Simulation summary

crystal	symmetry	system	theory	remark	calculated band-gap energy [eV]	experimental value
ordered Cd₀.₆Zn₀.₄Te₀.₆Se₀.₄	Cm	-	HSE	-	1.52	-
VW₄Si₃	I4/mcm	-	HSE12s	-	0.00	-
BaZnSn₂	Cmcm	-	r2SCAN+SOC	-	0.00	-
Ba₃NF₃	P2₁/m	(010) face, d_slab = 6.0 Å	HSE	-	1.89	-
CaMoO4	P4/nbm	-	HSE03	-	4.25	CaMoO4 (tetragonal scheelite, I41/a): band gap = 4.5 eV (single crystal, optical absorption)
BaFeP	P4/nmm	(100) face, d_slab = 17.1 Å	HSE	-	0.00	-
MgCd₃Zn₂S₆	-	(10-10)-cut slab, t_film ≈ 12 Å, surface ∥ parent {11-20}_hex, Te replacing the outermost S	HSEsol	-	3.05	-
RbAuC₂	P4/mmm	(110) face, d_slab = 6.3 Å	HSE12+SOC	-	3.36	-
HfTiNbSn	-	(110)-cut slab, thickness ~12 Å, Al replacing the outermost Sn atoms	HSE	-	0.00	-
Rh₂ZnIn₅	P4₂/m	-	vdW-DF3-opt2	-	0.00	-
Ta₃WMo₂	P4/mmm	(110) face, d_slab = 6.8 Å	HSE	-	0.00	-
Ba2CaMoO6	C2/m	(010) surface, 5.9 Å film	HSE	-	3.79	-
ordered Cs₀.₅Na₀.₅MgBi	P4mm	-	B1WC	-	0.85	-
LiCaGaF₆	P312	(11-20) face, d_slab = 7.6 Å	sX-LDA	-	7.55	-
Hf₃RuPd₂	P4/mmm	(110) face, d_slab = 6.8 Å	LDA	-	0.00	-
AgZn₂BO₄	I-42m	-	HSE	-	2.12	-
Hf₃Ta₃Ir₁₀	P2/m	-	BEEF-vdW	-	0.00	-
MnFeB₈	P2/m	-	HISS	-	0.00	-
IrZn₈	-	(100)-cut slab, ~8 Å thick ({110} of the parent cubic lattice), outermost Zn replaced by Ag	HISS+SOC	-	0.00	-
CdHg₂SeO₆	P-1	(001) face, d_slab = 13.9 Å	HSE	-	2.77	-
Ti2ZrMoTe8	P2/m	-	r²SCAN	not the ground state	0.00	-
KPbBi	P6₃mc	(10-10) face, d_slab = 4.0 Å	HSE	-	0.59	-
TiTe₂	P6₃mc	isolated sheet, 1-layer-thick film	HSE06+D3(BJ)	-	0.00	bulk TiTe2 (P-3m1): band gap = 0 eV (metallic, no gap)
CsFeI₃	C2/m	-	HSE	doubtful: the cells may be in different spin or electronic states, so their differences needn't come from the stated change	1.34	-
Nb5Sn	Cmmm	-	HSE03	-	0.00	-
LaBr₃	-	(0001)-cut slab, thickness ~11 Å, I replacing the outermost Br atoms	GGA-PBEsol	-	2.50	-
Fe5Ni	C2/m	(010) surface, 7.3 Å film	HSE	not the ground state	0.00	-
AgCu₃	-	(110)-cut slab, ~8 Å thick ({100} of the parent cubic lattice), outermost Ag replaced by Pt	HSE03	-	0.00	-
VW₃B₈	P6/mmm	-	HSE	-	0.00	-
ordered Ga₀.₄Al₀.₆P₀.₆Sb₀.₄	Imm2	(010) face, d_slab = 10.1 Å	HSEsol	-	0.82	-
ScPt2In	-	(110) film, about 7 Å thick, with Al for the outermost In	r²SCAN	-	0.00	-
Rb₂NiS₂	Immm	(010) face, d_slab = 10.7 Å	HISS	-	1.73	-